Computed values

Within DFT-LDA, an Ag-on-Mg substitution in MgTiFe4 (space group F-43m) (substituted fraction x = 1/4) (remark: doubtful: it includes the strain energy of another functional's geometry) is found to have a ΔE_sub of 0.8 eV.
Within MACE-MPA-0 (machine-learned potential), a neutral Bi vacancy (11-fold site) in Ba4Bi2O (space group P21/m) (pure-element reservoirs, 28-atom supercell) is found to have an energy of formation of 2.4 eV.
A neutral Al antisite on the Nb site in aluminium niobate (space group F-43m) (24-atom supercell) was studied in SCAN, where its theoretical maximum bandgap in the neighbourhood of the Fermi energy equals 4.741 eV and its theoretical energy of the lowest unoccupied state relative to the highest occupied state equals 0.000 eV.
A neutral Si vacancy in La2InSi2 (space group P4/mbm) (30-atom cell, from the pure elements) was studied in rMS-RPBEl (remark: doubtful: it includes the strain energy of another functional's geometry), where its energy of formation equals 1.2 eV.
Sr3Hg2SnGe (space group C2/c) was studied in DFT-LDA (remark: doubtful: it includes the strain energy of another functional's geometry), where its ΔE_mix vs. Immm Sr3Hg2Sn2 and Immm Sr3Hg2Ge2 equals 8.123 meV/atom.
SrNi3 (space group R-3m) was studied in SevenNet-l3i5 (machine-learned potential), where its second-order elastic constant C44 equals 42.48 GPa, its highest zone-center phonon frequency of the computed cell equals 258.4 1/cm, its isotropic Poisson ratio (VRH) equals 0.308, its longitudinal wave velocity of the polycrystalline aggregate equals 4.524 km s⁻¹, its shear sound speed (polycrystalline) equals 2.382 km s⁻¹ and its Debye temperature from elastic constants equals 317.1 K.
Within r2SCAN meta-GGA, a Cu2SnSSe2(110) slab (space group Cmc21) (film 11.8 angstroms in thickness) is found to have a surface energy per unit area of 0.4 J m-2.
A Lu-on-La substitution (6-fold site) in La3AgO6 (space group P2/m) (substituted fraction x = 1/12) was studied in r2SCAN meta-GGA, where its lattice parameter along the a axis equals 3.940 Å, its unit-cell edge length b equals 5.731 Å, its c-axis lattice parameter equals 6.966 Å, its ⟨d⟩ from the doped site to its 6 NNs equals 2.276 Å and its relative change in volume per atom equals -1.415 %.
Within BLYP, a neutral Ta-on-Ni antisite in TaRhNi4 (space group F-43m) (24-atom cell) is found to have a near-Fermi-level density of states (DOS, window half-width ≈ 0.4 eV) of 0.903 states/eV per atom.
a Zr2Ga(11-20) slab (space group P63/mmc) (film 9.6 angstroms in thickness) was studied in r2SCAN meta-GGA, where its mean NN distance equals 2.837 Å, its slab thickness d between the centres of the outermost atoms equals 7.306 Å and its shortest interatomic distance d_min equals 2.770 Å.
The (100) surface of BaPd2SnSb (space group P4/nmm) (7.0 Å film) was studied in MS-PBEl (remark: doubtful: it includes the strain energy of another functional's geometry), where its surface energy per unit area equals 0.7 J m-2.
A neutral Cr vacancy (next to 2 Co and 6 Cr) in Cr8Co (space group I4/mmm) (27-atom cell) was studied in DFT (PBEsol), where its average outward displacement of the defect's nearest neighbors equals -0.014 Å and its maximum change in position of a host atom equals 0.026 Å.
Mg4VO5 (space group I4/m) was studied in r2SCAN meta-GGA (remark: not the ground state), where its max. atomic spin moment m_s equals 2.360 μB.
The (100) surface of Mg4PdAl (space group I422) (16.8 Å film) was studied in HSE06 hybrid DFT, where its theoretical E_g equals 0.0 eV.
A two-dimensional crystal of cobalt(II) hexafluoroantimonate (space group P-1) (2L) was studied in r2SCAN+rVV10, where its ionization potential (IP) equals 8.3 eV.
Ga substituting for In (11-fold site) in Ni4Ag3In3 (space group P-3m1) (1 in 9) was studied in SCAN+rVV10, where its near-Fermi-level density of states (DOS, window half-width ≈ 0.4 eV) equals 0.552 states/eV per atom.
Within SCAN+rVV10, Rh substituting for Sn in L12 Pd3Sn (space group Pm-3m) (1 in 8) (remark: doubtful: the moment doesn't fit the electron count, so bands are partly filled on this k-mesh) is found to have a net spin magnetisation per cell of 0.508 μB and a max. atomic spin moment m_s of 0.257 μB.
Yb3AuIn3Ge2 (space group P-62m) was studied in HSE06 hybrid DFT, where its theoretical E_g equals 0.0 eV. Experimentally, Yb3AuIn3Ge2 (P-62m) has a band gap of 0 eV (metallic, no gap).
A film with its surfaces parallel to the (11-20) planes of RbTeF6 (with a thickness of about 8 Å, orientation given in the ordered crystal's own axes) was studied in DFT-LDA, where its work function equals 7.3 eV.
YScInN3 (space group P4/nmm) was studied in DFT (PBEsol), where its formation energy from the elements equals -1.2 eV/atom.
Sr4NiPd3Se8 (space group C2/m) was studied in DFT (PBEsol), where its formation energy from the elements equals -1.1 eV/atom.
Within r2SCAN meta-GGA, a neutral W antisite on the Mo site (site 2 of 5) in WMo11 (space group Immm) (24-atom host supercell, Mo-rich regime) is found to have an energy of formation of 0.0 eV.
Within DFT (PBEsol), a neutral As antisite on the P site (next to 3 Al and 1 In) in ordered In0.5Al0.5P0.375As0.625 (space group Cm) (pure-element reservoirs, 32-atom supercell) is found to have an energy of formation of 0.2 eV.
The (10-10) surface of Y3Rh2Au3 (space group P-62m) (6.2 Å film) was studied in HISS, where its work function equals 3.5 eV.